Calculated properties

Compound  Space group  System  measured  Theory  Remark  Result
KScHf2O6  Amm2, #38  -  -  DFT (r2SCAN)  -  theoretical smallest direct gap 4.130 eV
low cristobalite (silicon dioxide)  -  -  SiO2 (P42/mnm): optical gap 8.75 eV (single crystal, 290 K, optical absorption threshold)  DFT-PBE  -  theoretical smallest direct gap 5.625 eV
TiMnSi2  Pmn21  -  -  DFT (r2SCAN)  -  density of states within about 0.2 eV of the Fermi level 0.639 states/eV per atom; spin polarisation near the Fermi level -30.42 %; largest spin moment on one atom 2.309 μB
GaAlAs2  F-43m, #216  -  -  DFT-PBEsol  -  volume 23.0 Å³ per atom
In2YAlN4  Pm, #6  -  -  DFT-PBEsol  -  mean distance from the Y site to its 4 nearest neighbours 2.244 Å
Zn4VN4  P-43m, #215  -  -  HSEsol  -  net magnetic moment 0.11 μB per atom
Zr2TiN3  C2/m, #12  under uniaxial strain of -1.6% in the [010] direction  -  DFT-PBE  -  density of states within about 0.4 eV of the Fermi level 0.370 states/eV per atom; energy relative to the unstrained cell 3.358 meV/atom; uniaxial stress, positive in tension -5.915 GPa
TaGe  F-43m, #216  -  -  rSCAN  -  volume 24.7 Å³ per atom
TmCuAs2  P4/nmm  -  volume 18.15 Å³/atom (295 K, diffraction)  MACE-MPA-0 (machine-learned potential)  not the ground state  volume 18.5 Å³ per atom
A15 Ti3Ir  -  -  -  DFT-PBEsol  -  density of states within about 0.2 eV of the Fermi level 1.380 states/eV per atom
ZrNb7N8  C2/m  -  -  DFT (r2SCAN)  -  density of states within about 0.4 eV of the Fermi level 0.356 states/eV per atom
Ba2H3NSe6  P-62m, #189  -  -  HSE06@PBE  -  theoretical smallest direct gap 1.346 eV
PbGe4Se2Te3  Cm, #8  -  -  hybrid DFT (HSE06)  -  theoretical smallest direct gap 0.547 eV
W3MoGe3Si5  P4mm, #99  (001) biaxial strain, ε = -1.2%  -  DFT-PBEsol  -  volume 13.7 Å³ per atom
Li2MgIn  Fm-3m, #225  -  -  rev-vdW-DF2  -  volume 18.7 Å³ per atom
MnCo3  P4/mmm, #123  (001) biaxial strain, ε = -2%  -  DFT-PBEsol  -  strain normal to the (001) plane 2.836 %
cubic cadmium sulphide  F-43m, #216  -  CdS (P63mc): Debye temperature 219 K; CdS (hexagonal, P63mc): Poisson's ratio 0.38 (polycrystal, 293 K); CdS (hexagonal, class 6mm, P63mc): transverse speed of sound 1800 m/s (piezoelectrically stiffened shear mode v4D); CdS (hexagonal, point group 6mm, P63mc): longitudinal speed of sound 4500 m/s (single crystal, extensional mode)  DFT-PBEsol  -  Poisson's ratio (Hill average) 0.368; longitudinal speed of sound in a polycrystal 4.201 km/s; transverse speed of sound in a polycrystal 1.917 km/s; elastic Debye temperature 220.5 K
vacancy-ordered double perovskite rubidium hexabromostannate  -  -  -  DFT-PBEsol  doubtful  hole mass (harmonic mean over directions) 1.293 m_e
Ge3Si3N8  C2, #5  (100) biaxial strain, ε = -2%  -  DFT-PBE  doubtful  hole mass (harmonic mean over directions) 1.352 m_e
BaPbZr2O6  P4/mmm  -  -  DFT-PBEsol  -  density 7.170 g/cm³; mean distance to the nearest neighbour 2.250 Å; lattice constant a 4.164 Å; lattice constant c 8.322 Å; mean distance from the Zr site to its 6 nearest neighbours 2.081 Å
Fe2CoNiB2  Fmm2, #42  -  -  PET-OMat-S (machine-learned potential)  -  volume 8.8 Å³ per atom
SnGe2SiO8  Cmmm, #65  under uniaxial strain of -1% in the [100] direction  -  DFT-PBEsol  -  lattice constant a 6.173 Å; lattice constant b 6.339 Å; lattice constant c 5.888 Å; density 6.055 g/cm³; mean distance to the nearest neighbour 1.856 Å; shortest distance from Si to its first shell of neighbours 1.777 Å
ZrNb2MoN4  P2/m  -  -  PET-OMat-S (machine-learned potential)  -  shear modulus (Hill average) 156.8 GPa; Young's modulus (Hill average) 396.2 GPa
BaSrHf2O6  P4/mmm, #123  (110) biaxial strain, ε = -1.5%  -  DFT-PBEsol  -  theoretical smallest direct gap 3.723 eV